Simulation summary

monoclinic WSSe (Pm), uniaxial strain ε = +2.25% along [001] / PET-MAD-S 1.6+D3(BJ) (machine-learned potential) / volume per atom 20 Å³ per atom
FePt3 (I4/mmm), +0.75% biaxial strain in the (001) plane / r²SCAN+rVV10 / calculated VBM–CBM gap 0.0 eV
orthorhombic BaSr₃O₃ (barium strontium oxide) (Imm2), under biaxial strain of +1% in the (001) plane, other dimensions fixed / PBE0 / calculated VBM–CBM gap 1.2 eV
trigonal NiPtO₄ (nickel platinum oxide) (P3̄m1) / r²SCAN+rVV10 / cell parameter a 2.963 Å / unit-cell edge length c 25.15 Å / calculated density 8.279 g/cm3 / mean nearest-neighbor separation 1.958 Å / shortest Pt–X distance (X in the first shell) 2.000 Å / longest Pt–neighbour distance in the first coordination sphere 2.001 Å
tetragonal Ba₂GaNbO₆ (barium gallium niobium oxide) (P4/mmm), uniaxial [100] strain of -2.4%, laterally clamped / PBEsol / elastic strain energy 7.964 meV atom⁻¹ / uniaxial stress σ (positive in tension) -8.507 GPa
CO₂-III / LDA / calculated min. direct gap 6.726 eV
rhombohedral GeTeF₆ (R3̄), at 15 GPa / PBEsol / calculated density 5.266 g/cm3 / mean nearest-neighbor separation 2.065 Å / shortest F–X distance (X in the first shell) 2.055 Å / longest F–neighbour distance in the first coordination sphere 2.134 Å / dilatation ΔV/V -37.05 %
α-KrF₂, at 1 GPa / vdW-DF2 (remark: doubtful) / hole effective mass mh* harmonically averaged over directions 2.946 m_e
tetragonal Mn-Co-Ni compound Mn₆CoNi₃ (P4mm) / MEAM (force field) / G_Hill 55.41 GPa / Young's modulus E in the Hill approximation 148.8 GPa / single-crystal elastic constant C11 251.6 GPa / single-crystal elastic constant C12 90.47 GPa / single-crystal elastic constant C13 130.5 GPa / single-crystal elastic constant C33 208.8 GPa
CaIrO3-type MgSiO₃ / rigid-ion Morse (force field) / G_Hill 79.04 GPa / Young's modulus E in the Hill approximation 211.3 GPa / νH 0.337 / longitudinal wave speed cL in a polycrystal 9.155 km/s / transverse elastic wave velocity in the polycrystal 4.541 km/s / ΘD (elastic) 737.8 K; vs expt.: MgSiO3 (Pbca): Poisson's ratio 0.215 (295 K, Voigt-Reuss-Hill average of measured elastic constants); MgSiO3 (enstatite, Pbca): Debye temperature 719 K; MgSiO3 (perovskite, Pnma): shear modulus 184.2 GPa (298 K, Voigt-Reuss-Hill average), longitudinal speed of sound 10.93 km/s (isotropic aggregate value), transverse speed of sound 6.69 km/s (298 K); MgSiO3 (phase not stated): Young's modulus 90 GPa (ceramic)
orthorhombic Sc₄C (scandium carbide) (Cmce) / r2SCAN / formation energy from the elements -0.3 eV per atom
triclinic C₁₁H₁₂FAtN₄O₃ (P1) / HSE06+D3 / calculated min. direct gap 4.051 eV / hole effective mass mh* harmonically averaged over directions 2.450 m_e
MgNi5Sn (P4/mmm), on the lattice of MgPd5Sn / HSE06 / calculated VBM–CBM gap 0.0 eV
Sr4AuZn3 (Pmm2) / SevenNet-0 (machine-learned potential) / G_Hill 8.93 GPa / Young's modulus E in the Hill approximation 23.71 GPa / νH 0.327 / longitudinal wave speed cL in a polycrystal 2.666 km/s / transverse elastic wave velocity in the polycrystal 1.352 km/s / ΘD (elastic) 142.7 K
orthorhombic BaAg₂SiS₃Se (Cmm2) / PBEsol / electron effective mass 0.21 m_e
trigonal Cd₅ZnSSe₅ (P3m1) / LDA+U / calculated min. direct gap 0.374 eV